First-principles data

Compound	Symmetry	System	Theory	Remark	Volume per atom [A^3/atom]	experiment
zinc-blende ZnS	F-43m	-	CHGNet 0.3.0 (machine-learned potential)	-	20.2	volume 19.78 Å³/atom (diffraction)
ordered Ge0.25Si0.75	C2	-3% biaxial strain parallel to (001)	GFN1-xTB (tight binding)	-	22.9	-
GaAlIn2PAs3	R3m	-	DFT-PBE	-	25.8	-
rhombohedral lanthanum gallium oxide	R-3c	-	DFT-PBE	-	12.2	volume 11.91 Å³/atom (diffraction)
GaIn3SbAs3	Pmm2	+2% biaxial strain parallel to (001)	PET-OMat-S+D3(BJ) (machine-learned potential)	-	29.1	-
ZnCoO2	P3m1	-3% biaxial strain parallel to (0001)	PET-OMat-S (machine-learned potential)	not the ground state	12.0	-
AgGaS2	R3m	-	PBEsol+D3	-	18.3	AgGaS2 (I-42d): volume 21.30 Å³/atom (diffraction)
Mn2CoLi5O8	C2	-	PBE+U	-	8.4	-